DFT results

Q: What does LDA give for Pb3GeO4 [Cm, monoclinic]?
A: The theoretical smallest valence-to-conduction band gap at the same k-point is 1.555 eV.

Q: What does PBE give for RuNbO4 [Cmmm, orthorhombic]?
A: The volume is 11.5 A^3/atom.

Task: estimate the PBEsol result for rutile nickel fluoride (+1.6% (001) biaxial strain) (remark: without LO-TO splitting).
Answer: highest phonon wavenumber at q = 0 (without LO–TO splitting) 470 1/cm

Q: What does r2SCAN give for rorisite (CaFCl)?
A: The crystal density is 3.050 g/cc, the mean nearest-neighbour distance is 2.553 Å, the cell parameter a is 3.878 Å, the cell parameter along the c axis is 6.846 Å and the average Ca-site bond length (4 nearest neighbors) is 2.353 Å.
As measured, CaFCl (P4/nmm) has a = 3.9 Å (PbFCl type).

Q: What does PBE give for Hf2Ti3N5 [I4/mmm, tetragonal] (remark: doubtful: it includes the strain energy of another functional's geometry)?
A: The formation enthalpy is -1.71 eV/atom.

Task: estimate the PBE result for CdZnO2 [P3m1, trigonal].
Answer: volume 14.6 A^3/atom

Task: estimate the SevenNet-0+D3(BJ) (machine-learned potential) result for double perovskite Cs2AgInF6 [Fm-3m, cubic].
Answer: formation enthalpy -2.40 eV/atom

Q: What does PET-OMat-S (machine-learned potential) give for L21 CrCo2Al (+2.4% (001) biaxial strain)?
A: The ΔE vs. the undeformed cell is 10.32 meV atom⁻¹ and the mean in-plane stress σ∥ (positive = tensile) is 6.049 GPa.

Q: What does GLLB-SC give for HfZrSnSe6 [P3m1, trigonal]?
A: The hole effective mass mh* harmonically averaged over directions is 0.532 m_0.

Q: What does Stillinger-Weber (force field) give for Cd7HgSe6Te2 [Amm2, orthorhombic]?
A: The GH is 25.83 GPa and the Hill-averaged Young's modulus is 66.10 GPa.

Q: What does PET-OMAD-S (machine-learned potential) give for Li4PdCdPb2 [R3m, rhombohedral]?
A: The elastic modulus C44 is 14.09 GPa.

Task: estimate the r2SCAN result for LiAgC12 [P6/mmm, hexagonal] (remark: doubtful: it relaxed to a cell whose proportions differ from the given one's by over 8%).
Answer: formation enthalpy 0.04 eV/atom

Q: What does optB88-vdW give for MoReSe4 [P-6m2, hexagonal] (at 2 GPa)?
A: The density of states within about 0.2 eV of the Fermi energy is 0.656 states/eV per atom.

Q: What does HSE06@PBE give for cubic potassium hexabromorhenate (+2% biaxial strain parallel to (111), zero out-of-plane strain) (remark: not the ground state)?
A: The maximum spin magnetic moment on a single atom is 2.214 μ_B.

Q: What does r2SCAN give for ZnInGaTe4 [C2, monoclinic] (+1.5% (001) biaxial strain)?
A: The volume is 33.2 A^3/atom.

Q: What does LAK give for TiO2 [P3221]?
A: The volume is 20.0 A^3/atom.
Experiment gives TiO2 (P42/mnm) a volume of 10.39 Å³/atom (diffraction).

Task: estimate the PBEsol result for PbSnSe2 [R-3m, rhombohedral].
Answer: volume 27.4 A^3/atom

Task: estimate the PET-OMAD-S (machine-learned potential) result for Mg4CuBi2Sb3 [Pm, monoclinic].
Answer: GH 6.50 GPa and Hill-averaged Young's modulus 18.25 GPa

Task: estimate the PET-OMat-S (machine-learned potential) result for InGa3Sb3As [Cm, monoclinic].
Answer: lowest q = 0 optical phonon frequency ν_opt (minus sign if imaginary) 35.60 1/cm

Q: What does PBE0@PBE give for MgCd2ZnTe4 [Cm, monoclinic]?
A: The theoretical smallest valence-to-conduction band gap at the same k-point is 2.430 eV.

Task: estimate the PBEsol result for a 2D sheet of TaSe2 (tantalum diselenide) (remark: without LO-TO splitting).
Answer: highest phonon wavenumber at q = 0 (without LO–TO splitting) 260 1/cm

Task: estimate the r2SCAN0 result for In2GaAlAs4 [Pmm2] (on the lattice of In2GaAlSb4).
Answer: theoretical VBM–CBM gap 0.72 eV

Task: estimate the r2SCAN result for MgZnO2 [Pmmn].
Answer: hole effective mass mh* harmonically averaged over directions 1.345 m_0

Q: What does PBE give for LiFeO2 [P63mc] (remark: not the ground state)?
A: The electron spin polarization in an energy window around EF is 14.04 % and the maximum spin magnetic moment on a single atom is 3.842 μ_B.
Experimentally, LiFeO2 (tetragonal, I41/amd) has an ordered moment of 4.5 μB (for Fe, 77 K).

Q: What does GLLB-SC give for Ge4SSe3 [Pm, monoclinic]?
A: The theoretical VBM–CBM gap is 1.63 eV.
Measurements on GeS0.25Se0.75 (alloy, Pnma) find a band gap of 1.27 eV (nanostructure, diffuse reflectance).

Q: What does r2SCAN give for NiCuSn3 [P3m1, trigonal] (remark: doubtful: it includes the strain energy of another functional's geometry)?
A: The formation enthalpy is 0.10 eV/atom.

Task: estimate the r2SCAN result for MnVN2Br2 [P-6m2, hexagonal] (+1.5% (0001) biaxial strain).
Answer: density of states within about 0.2 eV of the Fermi energy 0.372 states/eV per atom, electron spin polarization in an energy window around EF 80.39 % and maximum spin magnetic moment on a single atom 4.396 μ_B

Task: estimate the PBE result for BaZrNi10 [P6/mmm, hexagonal].
Answer: density of states within about 0.4 eV of the Fermi energy 1.185 states/eV per atom, electron spin polarization in an energy window around EF -32.45 % and maximum spin magnetic moment on a single atom 0.366 μ_B

Task: estimate the rev-vdW-DF2 result for InGaO2 [P4mm].
Answer: crystal density 5.518 g/cc, mean nearest-neighbour distance 2.044 Å, cell parameter a 3.720 Å, cell parameter along the c axis 4.710 Å and average In-site bond length (4 nearest neighbors) 2.300 Å

Q: What does LDA give for TaTiN2 [P4/mmm, tetragonal] (+1.6% (001) biaxial strain)?
A: The density of states within about 0.2 eV of the Fermi energy is 0.427 states/eV per atom, the average electron speed at the Fermi level is 8.596 10⁵ m/s and the mean in-plane stress σ∥ (positive = tensile) is 12.62 GPa.

Q: What does PBE+rVV10L give for LaPbAlNbO6 [F-43m] (+2% biaxial strain in the (111) plane)?
A: The density of states within about 0.2 eV of the Fermi energy is 0.495 states/eV per atom.

Task: estimate the PBEsol result for NbTi3Si2Ge2 [Pmmm] (+0.75% shear strain between [001] and [010]).
Answer: mean nearest-neighbour distance 2.596 Å, minimum distance from Ti to its nearest neighbors 2.572 Å and longest Ti bond length in the first coordination shell 2.968 Å